DFT results

Co4PtSi5 (cobalt platinum silicide) (space group P4/m, #83) by HISS (remark: doubtful) => volume 11.0 Å³ per atom
CoGe2 (cobalt germanide) (space group P42/mnm, #136), biaxially strained by +2% in the (001) plane by r2SCAN => volume 16.8 Å³ per atom
RbKH2S2O6 (space group P1, #1) by r2SCAN => volume 14.2 Å³ per atom
Co-Ni-Cu-Al compound Co2NiCuAl4 (space group Amm2, #38) by r2SCAN => volume 11.8 Å³ per atom
RbNaZnS2 (rubidium sodium zinc sulfide) (space group C2/c, #15) by PBEsol => volume 25.0 Å³ per atom
CoRh3Sb4P4 (space group P1, #1) by PBEsol => volume 17.6 Å³ per atom
MnFe3B4 (manganese iron boride) (space group Pmm2, #25) by r2SCAN => volume 8.2 Å³ per atom
Hf5Sb (hafnium antimonide) (space group Cmmm, #65), at a pressure of 0.5 GPa by PBEsol => volume 21.0 Å³ per atom
V2Zr2S5Se3 (space group Pm, #6) by rev-vdW-DF2 => volume 20.6 Å³ per atom
Gd-Ag-Zn compound Gd2AgZn (space group P4/mmm, #123), biaxially strained by +2% in the (001) plane by SevenNet-0 (machine-learned potential) => volume 24.5 Å³ per atom
Ba-Ca-Sn compound BaCa2Sn (space group Cmcm, #63), biaxially strained by +0.8% in the (001) plane by PBEsol => volume 38.4 Å³ per atom
Y2InGaC2O2 (space group P3m1, #156) by r2SCAN => volume 14.7 Å³ per atom
NaCrO2 (sodium chromium oxide) (space group C2/m, #12) by MACE-MPA-0 (machine-learned potential) => volume 10.9 Å³ per atom
K2UF6 (space group P-62m) by TPSSh => volume 15.7 Å³ per atom [experimental value: volume = 15.49 Å³/atom (diffraction)]
OF2 (space group Pnma, #62), at a pressure of 2 GPa by r²SCAN+D3(BJ) (remark: doubtful) => volume 11.6 Å³ per atom
wurtzite CdO (space group P63mc, #186), initially wurtzite by HSE06 => volume 16.5 Å³ per atom [experimental value: CdO (Fm-3m): volume = 12.95 Å³/atom (diffraction)]
SrCuMnGe2 (strontium copper manganese germanide) (space group I-4m2, #119), +3% axial strain in the [001] direction by MACE-MPA-0 (machine-learned potential) => volume 19.8 Å³ per atom
LiFeHfZrO6 (space group R3, #146) by r²SCAN+rVV10 => volume 11.3 Å³ per atom
NbWMo2Se8 (space group Imm2) by r²SCAN+D3(BJ) => volume 20.8 Å³ per atom
YLu3Cu4C4 (yttrium lutetium copper carbide) (space group Cmmm, #65) by r2SCAN => volume 15.0 Å³ per atom
Ag6AsPS6 (space group R3, #146) by PBEsol => volume 20.3 Å³ per atom
Sc2NiGa (space group P4/mmm) by MACE-MPA-0 (machine-learned potential) => volume 17.4 Å³ per atom
HfNbSnS6 (space group P312) by rev-vdW-DF2 => volume 21.8 Å³ per atom
RbMnTe2 (rubidium manganese telluride) (space group I-4m2, #119) by PBEsol => volume 33.0 Å³ per atom
La2Pt2CuAuZn4 (space group P-4m2, #115), +1.5% axial strain in the [110] direction by r2SCAN => volume 19.4 Å³ per atom
ZrAl2N (space group Cmmm) by PET-OMAD-S (machine-learned potential) => volume 13.8 Å³ per atom
Ru-Co-Ni compound Ru5CoNi2 (space group I4/mmm, #139), at a pressure of 8 GPa by r2SCAN => volume 12.2 Å³ per atom
MoZrSe3Te (space group Pm, #6) by rev-vdW-DF2 => volume 23.3 Å³ per atom
Sc6SeTe8 (space group P3m1) by r²SCAN+rVV10 => volume 29.5 Å³ per atom
Ni8As2P (space group C2/m, #12) by r²SCAN+rVV10 => volume 11.3 Å³ per atom
CsRbHgTe (space group P4/nmm) by TM => volume 40.6 Å³ per atom
Cu3AgCd2Si2Se8 (space group C2, #5) by PBEsol => volume 22.6 Å³ per atom